formula & symmetry & system & theory & remark & result & experiment \\
\hline
CaPbCl4 & No. 123 & - & optB88-vdW & - & E_f -2.03 eV/atom & - \\
CuHg2InTe4 & No. 8 & - & vdW-DF & - & cell volume per atom 36.5 Å³ per atom & - \\
BaAg2GaSn & No. 44 & - & r2SCAN meta-GGA & - & E_f -0.38 eV/atom & - \\
alpha-SnS & No. 62 & (100) in-plane biaxial strain of +2% & DFT (PBEsol) & doubtful: it relaxed to a cell whose proportions differ from the given one's by over 8%; without LO-TO splitting & maximum zone-center phonon frequency (no LO-TO splitting) 281 cm⁻¹ & - \\
HgZn4S2Te3 & No. 160 & - & HSE06 hybrid DFT & - & calculated band-gap energy 0.28 eV & - \\
GeSi5C5Sn & No. 156 & (0001) in-plane biaxial strain of -0.8% & HSE06 hybrid DFT & - & density of states within about 0.4 eV of the Fermi energy 0.099 states/eV per atom & - \\
CaLaRu2Sn2 & No. 99 & under biaxial strain of +4.5% in the (001) plane, other dimensions fixed & HSE06 hybrid DFT & without LO-TO splitting & maximum zone-center phonon frequency (no LO-TO splitting) 187 cm⁻¹ & - \\
MgTiCu2 & P4/mmm & - & HSE03 & - & density of states within about 0.2 eV of the Fermi energy 0.456 states/eV per atom; spin polarization around the Fermi energy 13.24 %; maximum atom-resolved spin moment 0.614 μB & - \\
Ti3Mg2 & R-3m & -2.4% biaxial strain in the (0001) plane, other dimensions held & DFT (PBEsol) & without LO-TO splitting & maximum zone-center phonon frequency (no LO-TO splitting) 325 cm⁻¹ & - \\
ScInAl2N4 & No. 10 & - & TASK & - & calculated band-gap energy 2.72 eV & - \\
Hf3N4 & No. 12 & under biaxial strain of -2.25% in the (001) plane, other dimensions fixed & HSE12s & - & calculated band-gap energy 1.78 eV & unstrained Hf3N4 (I-43d): band gap 2.05 eV (soft X-ray absorption and emission spectroscopy) \\
BeAg2SnSe4 & I-42m & - & DFT (PBEsol) & - & lowest Γ-point phonon frequency excluding acoustic modes (imaginary reported as negative) 37.90 cm⁻¹ & - \\
Al3P2Sb & No. 119 & (001) in-plane biaxial strain of -1% & GLLB-SC & - & calculated band-gap energy 1.60 eV & - \\
TaZrS3Te & No. 156 & - & r²SCAN+D3(BJ) & - & cell volume per atom 22.7 Å³ per atom & - \\
Hg3SSe2 & No. 156 & - & AM05 & - & cell volume per atom 28.1 Å³ per atom & - \\
HfWSe2Te2 & No. 187 & - & BEEF-vdW & - & cell volume per atom 26.3 Å³ per atom & - \\
La2Co4SbAs3 & Amm2 & - & WC & - & net spin moment 0.35 μB/atom & - \\
YScN2 & Cmmm & - & HSE06 hybrid DFT & - & conduction-band effective mass 0.24 m_e & - \\
Al7N3Sb4 & No. 146 & - & GW (G0W0@HSE06) & - & calculated band-gap energy 1.43 eV & - \\
Mg3BN3 & No. 123 & (001) in-plane biaxial strain of +1.5% & HSE06 hybrid DFT & - & unit cell dimension a 3.127 Å; lattice parameter c 7.811 Å; crystal density 2.735 g cm⁻³; mean nearest-neighbour (NN) spacing 1.749 Å; minimum first-shell distance around B 1.339 Å; first-shell B bond distance (max.) 1.339 Å & Mg3BN3 (tetragonal, high-pressure phase): density 2.8 g/cm³ (calculated from lattice parameters) \\
GaAl2As3 & No. 157 & - & DFT-LDA & - & calculated minimum direct energy gap 1.092 eV & - \\
HfSiGe2O8 & No. 65 & - & DFT (PBEsol) & - & calculated band-gap energy 2.24 eV & - \\
Si2Sb2TeSe5 & P1 & at 3 GPa & rVV10 & - & lowest Γ-point phonon frequency excluding acoustic modes (imaginary reported as negative) 39.43 cm⁻¹ & - \\
CoAuIn & No. 74 & - & DFT (PBEsol) & - & E_f 0.06 eV/atom & - \\
hexagonal HfB2 & - & - & rSCAN & - & calculated band-gap energy 0.00 eV & band gap 0 eV (a metal, no gap) \\
inverse spinel Cd2SnO4 & No. 74 & - & DFT (PBEsol) & without LO-TO splitting & maximum zone-center phonon frequency (no LO-TO splitting) 592 cm⁻¹ & - \\
YCd2PO6 & No. 148 & - & HSE06 hybrid DFT & - & crystal density 6.571 g cm⁻³; mean nearest-neighbour (NN) spacing 1.871 Å; unit cell dimension a 5.387 Å; lattice parameter c 13.29 Å; avg. NN distance at the P site (6 neighbors) 1.722 Å & - \\
Ga4SiO4 & No. 82 & - & HSE06 hybrid DFT & - & calculated band-gap energy 2.18 eV & - \\
LaWN3 & P21/m & on the lattice of YWN3 & DD-RSH-CAM & - & calculated minimum direct energy gap 2.390 eV & unstrained LaWN3 (R3c): smallest direct gap 2.2 eV (powder) \\
Ti4Ru3Al & No. 47 & - & DFT (PBEsol) & - & bulk resistivity at room temperature 30.2 uOhm cm & - \\
NbV3C4 & Pmm2 & - & DFT (PBEsol) & without LO-TO splitting & maximum zone-center phonon frequency (no LO-TO splitting) 699 cm⁻¹ & - \\
HfPtTi2S8 & No. 156 & - & r²SCAN+rVV10 & - & conduction-band effective mass 0.91 m_e & - \\